First-principles data

Formula	Symmetry	Case	Functional	Remark	Highest optical phonon frequency at Γ [cm-1]	lab value
HfSSe	P3m1	-	DFT-LDA	without LO-TO splitting	304	-
lithium hexafluoroarsenate	R-3	-	DFT (PBEsol)	without LO-TO splitting	665	highest zone-centre phonon 712 cm⁻¹ (powder, infrared absorption)
VZrCl6	Fm-3m	-	SevenNet-0 (machine-learned potential)	not the ground state; without LO-TO splitting	340	-
InAlSb2	P-4m2	+1.6% uniaxial strain along [001]	DFT (PBE)	without LO-TO splitting	302	-
B2 CoAl	Pm-3m	-	SevenNet-l3i5 (machine-learned potential)	without LO-TO splitting	299	-
Zn2SeTe	R3m	-	DFT (r2SCAN)	without LO-TO splitting	210	-
SnF2	Fm-3m	-	DFT-LDA	without LO-TO splitting	236	-
ZnK4PAs	R3m	-	DFT (PBE)	without LO-TO splitting	377	-
wurtzite AlN	P63mc	at 3 GPa	DFT (PBE)	without LO-TO splitting	718	AlN (F-43m): highest zone-centre phonon 646 cm⁻¹ (film, infrared spectroscopic ellipsometry)
BaTe3	P-421m	+2.4% uniaxial strain along [100]	PET-OMat-S (machine-learned potential)	without LO-TO splitting	138	-
Co3Ir	Pm-3m	with the lattice vectors of TaCo3	DFT (PBEsol)	doubtful; without LO-TO splitting	211	-
CdPbI4	P3m1	+3.6% (0001) biaxial strain	r2SCAN+rVV10	without LO-TO splitting	129	-
PdPbS2	Imma	-	PET-MAD-S 1.6 (machine-learned potential)	without LO-TO splitting	351	-
BeGeBi2	R3m	-	MACE-MPA-0 (machine-learned potential)	without LO-TO splitting	344	-
GaIn3Se2S2	P3m1	-	PBE+D3(BJ)	without LO-TO splitting	290	-
zinc-blende SnGe	-	-	CHGNet 0.3.0 (machine-learned potential)	without LO-TO splitting	143	-